Measurements on GaN (P63mc) find a shear modulus of 123 GPa (isotropic average of measured elastic constants), a Young's modulus of 294 GPa, a C11 of 390 GPa (wurtzite), a C12 of 145 GPa (wurtzite), a C13 of 106 GPa (single crystal, 300 K) and a C33 of 398 GPa (single crystal, 300 K). wurtzite GaN was studied in GFN1-xTB (tight binding), where its shear modulus (Hill average) equals 52.91 GPa, its Young's modulus (Hill average) equals 134.4 GPa, its elastic constant C11 equals 175.6 GPa, its elastic constant C12 equals 64.40 GPa, its elastic constant C13 equals 49.36 GPa and its elastic constant C33 equals 201.1 GPa. Measurements on AlAs (F-43m) find a shear modulus of 42.4 GPa, a Young's modulus of 116 GPa and a longitudinal speed of sound of 5.7 km/s (approximate, derived from GaAs/AlAs superlattice line frequencies with elastic model, along growth axis, Raman folded acoustic phonons). Measurements on AlAs (zincblende, F-43m) find a Poisson's ratio of 0.3. rock-salt AlAs (space group Fm-3m) was studied in MACE-MPA-0 (machine-learned potential), where its shear modulus (Hill average) equals 38.17 GPa, its Young's modulus (Hill average) equals 99.13 GPa, its energy relative to the wurtzite structure equals 270.7 meV/atom, its Poisson's ratio (Hill average) equals 0.298, its longitudinal speed of sound in a polycrystal equals 5.369 km/s and its transverse speed of sound in a polycrystal equals 2.878 km/s. ordered Sc0.5In0.5N (space group P4/mmm, tetragonal) was studied in PET-OMat-S (machine-learned potential), where its shear modulus (Hill average) equals 111.2 GPa, its Young's modulus (Hill average) equals 275.9 GPa, its elastic constant C11 equals 356.8 GPa, its elastic constant C12 equals 66.43 GPa, its elastic constant C13 equals 119.5 GPa and its elastic constant C33 equals 271.6 GPa. Within MACE-MPA-0 (machine-learned potential), Cd2GeSiO6 (space group R3, rhombohedral) is found to have a shear modulus (Hill average) of 54.58 GPa, a Young's modulus (Hill average) of 146.2 GPa, an elastic constant C11 of 304.6 GPa, an elastic constant C12 of 131.1 GPa, an elastic constant C13 of 73.33 GPa and an elastic constant C33 of 231.7 GPa. PbSn4S5 (space group I4/mmm) was studied in PET-OMAD-S (machine-learned potential), where its shear modulus (Hill average) equals 25.15 GPa, its Young's modulus (Hill average) equals 66.15 GPa, its elastic constant C11 equals 93.69 GPa, its elastic constant C12 equals 69.86 GPa, its elastic constant C13 equals 15.61 GPa and its elastic constant C33 equals 147.0 GPa. Zn2HgSeTe2 (space group P3m1, trigonal) was studied in DFT (PBEsol) (remark: doubtful), where its shear modulus (Hill average) equals 17.80 GPa, its Young's modulus (Hill average) equals 47.65 GPa, its elastic constant C11 equals 73.33 GPa, its elastic constant C12 equals 38.29 GPa, its elastic constant C13 equals 32.65 GPa and its elastic constant C33 equals 88.84 GPa. When unstrained CdS (P63mc) is measured, the Young's modulus is 45 GPa and the C12 is 53.2 GPa. When unstrained CdS (greenockite, P63mc) is measured, the C13 is 48 GPa (single crystal). When unstrained CdS (hexagonal, P63mc) is measured, the shear modulus is 15 GPa (polycrystal, 293 K). When unstrained CdS (wurtzite, P63mc) is measured, the C11 is 84.31 GPa (single crystal, 300 K, adiabatic) and the C33 is 93.8 GPa (300 K). CdS (space group P63mc) (on the lattice of CdSe) was studied in Stillinger-Weber (force field), where its shear modulus (Hill average) equals 36.06 GPa, its Young's modulus (Hill average) equals 85.22 GPa, its elastic constant C11 equals 94.56 GPa, its elastic constant C12 equals 21.63 GPa, its elastic constant C13 equals 17.59 GPa and its elastic constant C33 equals 98.61 GPa. Within PET-OMAD-S (machine-learned potential), Mg4GaSb (space group R-3m, rhombohedral) is found to have a shear modulus (Hill average) of 27.83 GPa, a Young's modulus (Hill average) of 68.92 GPa, an elastic constant C11 of 80.02 GPa, an elastic constant C12 of 25.16 GPa, an elastic constant C13 of 25.63 GPa and an elastic constant C33 of 82.06 GPa. Within SevenNet-0 (machine-learned potential), ordered AlAs0.5Sb0.5 (space group P3m1, trigonal) is found to have a shear modulus (Hill average) of 22.21 GPa, a Young's modulus (Hill average) of 58.83 GPa, an elastic constant C11 of 80.05 GPa, an elastic constant C12 of 41.88 GPa, an elastic constant C13 of 38.14 GPa and an elastic constant C33 of 109.2 GPa. Within PET-OMat-S (machine-learned potential), Ti3CoSi8 (space group Pm-3m, cubic) is found to have a shear modulus (Hill average) of 36.15 GPa, a Young's modulus (Hill average) of 97.26 GPa, an elastic constant C11 of 140.2 GPa, an elastic constant C12 of 86.78 GPa and an elastic constant C44 of 44.26 GPa. Al2TeSe (space group R3m) was studied in PET-OMAD-S+D3(BJ) (machine-learned potential), where its shear modulus (Hill average) equals 13.09 GPa, its Young's modulus (Hill average) equals 35.03 GPa, its elastic constant C11 equals 78.35 GPa, its elastic constant C12 equals 26.74 GPa, its elastic constant C13 equals 17.80 GPa and its elastic constant C33 equals 51.82 GPa. Li2Fe2PAs (space group P4mm, tetragonal) was studied in MACE-MPA-0 (machine-learned potential), where its shear modulus (Hill average) equals 39.71 GPa, its Young's modulus (Hill average) equals 100.2 GPa, its elastic constant C11 equals 124.1 GPa, its elastic constant C12 equals 56.16 GPa, its elastic constant C13 equals 40.80 GPa and its elastic constant C33 equals 108.6 GPa. Within PET-MAD-S 1.6 (machine-learned potential), LaYPt4Ge4 (space group P4mm) is found to have a shear modulus (Hill average) of 26.71 GPa, a Young's modulus (Hill average) of 74.64 GPa, an elastic constant C11 of 159.3 GPa, an elastic constant C12 of 79.31 GPa, an elastic constant C13 of 115.2 GPa and an elastic constant C33 of 171.7 GPa. Mg2CdZnO4 (space group P4mm, tetragonal) was studied in MACE-MPA-0 (machine-learned potential), where its shear modulus (Hill average) equals 47.79 GPa, its Young's modulus (Hill average) equals 126.6 GPa, its elastic constant C11 equals 267.7 GPa, its elastic constant C12 equals 79.56 GPa, its elastic constant C13 equals 109.6 GPa and its elastic constant C33 equals 103.8 GPa. Within MACE-MPA-0 (machine-learned potential), Hf3ZrC3N (space group Pmmm, orthorhombic) is found to have a shear modulus (Hill average) of 202.8 GPa, a Young's modulus (Hill average) of 493.4 GPa, a Poisson's ratio (Hill average) of 0.216, a longitudinal speed of sound in a polycrystal of 7.037 km/s, a transverse speed of sound in a polycrystal of 4.234 km/s and an elastic Debye temperature of 602.1 K. Within MACE-MPA-0 (machine-learned potential), Cd2MnZnS4 (space group Cm, monoclinic) is found to have a shear modulus (Hill average) of 17.88 GPa, a Young's modulus (Hill average) of 48.32 GPa, a Poisson's ratio (Hill average) of 0.351, a longitudinal speed of sound in a polycrystal of 4.329 km/s, a transverse speed of sound in a polycrystal of 2.072 km/s and an elastic Debye temperature of 241.9 K.